Calculated properties

Sc3Cu2Al7 (C2/m), Sn substituting for Al (6-fold site), 1 in 21
functional: HSE06
substitution energy: 0.71 eV

hexagonal WMn$_2$ (P6$_3$/mmc), Mo substituting for Mn (site 1 of 2), 1 in 24
functional: HSE06
remark: doubtful: the cells may differ in a second way, such as a distortion that only some of them made, so their differences needn't come from the stated change
N(E) within ~0.4 eV of E$_F$: 0.718 states/eV per atom

monoclinic Ba$_3$In$_2$Ge$_4$ (C2/m), (001) surface plane, 17.4 Å film
functional: PET-OMat-S (machine-learned potential)
surface energy γ: 0.36 J/m2

Ru2Ni6SiGe3 (Pm)
functional: PET-OMat-S (machine-learned potential)
speed of sound (shear waves, polycrystal): 2.425 km/s
elastic Debye temperature θ$_D$: 351.8 K

La2PtAl6Si4 (R-3m), (10-11) surface, 10.8 Å film
functional: HSE06
work function: 3.55 eV

wakefieldite (yttrium vanadate)
functional: r²SCAN
effective mass of electrons: 1.19 m_0

monoclinic Sr$_3$Ag$_2$Ga$_7$ (C2/m), neutral vacancy on the Ag sublattice, 36-atom cell, from the pure elements
functional: TM
remark: doubtful: it includes the strain energy of another functional's geometry
defect formation enthalpy ΔH$_f$: 0.82 eV

orthorhombic BaPbHf$_2$O$_6$ (Amm2), Sb substituting for Pb, 1 in 4
functional: BEEF-vdW
total spin magnetic moment of the cell: 1.001 μB
maximum local spin moment: 0.329 μB

tetragonal Mg$_4$MnPd$_5$ (P4/mmm), (110) surface plane, 6.4 Å film
functional: PBEsol
remark: not the ground state
surface energy γ: 1.40 J/m2

trigonal TiNi$_3$Zn$_2$ (P$\bar{3}$m1)
functional: HSE06
theoretical band gap E$_g$: 0.00 eV

tetragonal Hf$_2$Ir (I4/mmm), (100) surface plane, 4.9 Å film
functional: r²SCAN
N(E) within ~0.2 eV of E$_F$: 1.149 states/eV per atom

tetragonal Ag$_4$CuZn$_5$ (P4/mmm), (110) surface plane, 4.2 Å film
functional: r²SCAN
remark: doubtful
N(E) within ~0.2 eV of E$_F$: 0.290 states/eV per atom

Pt3Al (P4/mbm)
functional: PBEsol
a-axis length: 5.448 Å
c: 7.847 Å
observed: a = 5.465, c = 7.804 Å (GaPt3 type, powder XRD with LaB6 standard)

TiPdSi (P-62m), (10-10) surface, 14.7 Å film
functional: r²SCAN
work function: 4.43 eV

trigonal Ti$_2$N (dititanium nitride) (P$\bar{3}$m1), Se substituting for N, 1 in 9
functional: SevenNet-l3i5 (machine-learned potential)
substitution energy: 2.68 eV

monoclinic LaPdAuSn$_2$ (P2$_1$/m), (010) surface plane, 4.6 Å film
functional: HSE06
remark: doubtful: it includes the strain energy of another functional's geometry
surface energy γ: 0.93 J/m2